At the HSE06 hybrid DFT level, Ba3O2(O2) (P63/mmc) shows a calculated direct gap Eg^dir of 3.68 eV and a calculated Eg^SOC of 3.29 eV. At the HSE06 hybrid DFT level, ThTe2 (Pnma) shows a calculated direct gap Eg^dir of 1.95 eV and a calculated Eg^SOC of 1.68 eV. At the HSE06 hybrid DFT level, InGaHf2Se6 (P3m1) shows a calculated direct gap Eg^dir of 1.96 eV and a calculated Eg^SOC of 0.98 eV. At the HSE06 hybrid DFT level, Sr2EuBiO6 (P21/c) shows a calculated direct gap Eg^dir of 3.55 eV. According to HSE06 hybrid DFT, ZnGa2GeAs4 (I-42m) has a calculated direct gap Eg^dir of 1.12 eV and a density of 5.24 g cm⁻³. At the r2SCAN meta-GGA level, Li3Cd2NbO6 (Fddd) shows a calculated direct gap Eg^dir of 3.37 eV. According to HSE06 hybrid DFT, Si5P3H (R3m) has a calculated direct gap Eg^dir of 1.47 eV. According to HSE06 hybrid DFT, Th(CO3)(OH)2 (P21) has a calculated direct gap Eg^dir of 6.66 eV. According to HSE06 hybrid DFT, ThPI (R-3m) has a calculated direct gap Eg^dir of 1.79 eV. At the HSE06 hybrid DFT level, Sr3HfO5 (P4/mbm) shows a calculated direct gap Eg^dir of 5.15 eV and a calculated Eg^SOC of 5.13 eV. According to HSE06 hybrid DFT, orthorhombic CaSnO3 has a calculated direct gap Eg^dir of 4.29 eV. According to HSE06 hybrid DFT, MgSc2Se4 (Imma) has a calculated direct gap Eg^dir of 1.56 eV. Measurements on MgSc2Se4 (Fd-3m) find a band gap of 2.3 eV (powder, optical absorption).